Task: estimate the DFT-HSE06 result for a freestanding sheet of GeSb2Te4 (remark: doubtful).
Answer: E_vac − E_CBM 4.19 eV

Task: estimate the PBEsol+D3(BJ) result for a freestanding sheet of InGaSe2 in R3m, No. 160 (thickness 1 layer) (remark: doubtful).
Answer: E_vac − E_CBM 4.50 eV

Task: estimate the rev-vdW-DF2 result for a freestanding sheet of GeSb2Se4 in R3m, No. 160 (thickness 1 layer) (remark: doubtful).
Answer: E_vac − E_CBM 5.77 eV

Q: What does DFT-PBEsol give for a (10-10) film of ZnTe (about 7 Å thick, with S for the outermost Te)?
A: The E_vac − E_CBM is 4.06 eV.

Task: estimate the HSE06@PBE result for the (11-20) surface of MgZnO2 in P-6m2 (5.2 Å film).
Answer: E_vac − E_CBM 3.21 eV

Q: What does DFT-PBEsol give for the Ga3Al2P3As2(1 0 0) surface in Imm2, No. 44 (thickness t = 7.8 Å)?
A: The E_vac − E_CBM is 4.26 eV.

Task: estimate the DFT (LDA) result for a freestanding sheet of WSSe in Cm, No. 8 (2-layer-thick film) (remark: doubtful).
Answer: E_vac − E_CBM 3.95 eV

Q: What does LAK give for a freestanding sheet of AlIn4GaSe6 (remark: doubtful)?
A: The E_vac − E_CBM is 3.81 eV.

Q: What does DFT-HSE06 give for a sheet of Al3GaSe4 (remark: doubtful)?
A: The E_vac − E_CBM is 3.47 eV.

Task: estimate the DFT-PBE result for the In2Al3Sb5(11-20) surface in R3m, No. 160 (thickness t = 6.8 Å).
Answer: E_vac − E_CBM 4.59 eV

Task: estimate the DFT-PBEsol result for the ZrTiO4(0 0 1) surface in I41/a, No. 88 (thickness t = 10.4 Å).
Answer: E_vac − E_CBM 4.34 eV

Task: estimate the revTPSS result for the rock-salt CaSe(1 1 0) surface (thickness t = 8.4 Å).
Answer: E_vac − E_CBM 2.30 eV
Measurements on CaSe (Fm-3m) find an electron affinity of 2.32 eV (temperature dependence of conductivity and thermionic emission).

Q: What does HSE06@PBE give for the TlNaF2(11-20) surface in R-3m, No. 166 (thickness t = 7.0 Å)?
A: The E_vac − E_CBM is 2.03 eV.

Task: estimate the DFT-PBEsol result for the chalcopyrite CuTlSe2(1 1 0) surface (thickness t = 4.1 Å).
Answer: E_vac − E_CBM 4.62 eV

Task: estimate the DFT-PBEsol result for the K2Zn6O7(1 0 0) surface in P42/mnm, No. 136 (thickness t = 10.8 Å).
Answer: E_vac − E_CBM 3.98 eV

Task: estimate the r²SCAN+D3(BJ) result for a freestanding sheet of rhombohedral Bi2Se3 (thickness 1 layer).
Answer: E_vac − E_CBM 4.96 eV

Q: What does PBE+D3(BJ) give for the Sr2MgH6(10-10) surface in P-3m1, No. 164 (thickness t = 18.7 Å)?
A: The E_vac − E_CBM is 1.20 eV.

Task: estimate the DFT-PBE result for the zinc-blende MgO(1 1 0) surface (thickness t = 9.6 Å).
Answer: E_vac − E_CBM 2.48 eV
Experimentally, MgO (rocksalt, Fm-3m) has an electron affinity of 0.85 eV (300 K).

Task: estimate the SCAN result for a freestanding sheet of SiS2 in P21/c, No. 14 (thickness 1 layer).
Answer: E_vac − E_CBM 3.11 eV

Task: estimate the PBE0@PBE result for the monoclinic In2Ge2O7(1 1 0) surface (thickness t = 5.2 Å).
Answer: E_vac − E_CBM 5.11 eV

Q: What does AM05 give for the (11-20) surface of Al3P2As in P3m1 (3.9 Å film)?
A: The E_vac − E_CBM is 3.54 eV.

Q: What does DFT-r2SCAN give for the CSi2N4(0 1 0) surface in P21/m, No. 11 (thickness t = 4.1 Å)?
A: The E_vac − E_CBM is 4.58 eV.

Task: estimate the DFT-r2SCAN result for a sheet of ZrNCl in R-3m (2 layers).
Answer: E_vac − E_CBM 4.75 eV

Q: What does PBE+D3 give for the (110) surface of Rb2Se3 in Cmc21 (18.7 Å film)?
A: The E_vac − E_CBM is 2.77 eV.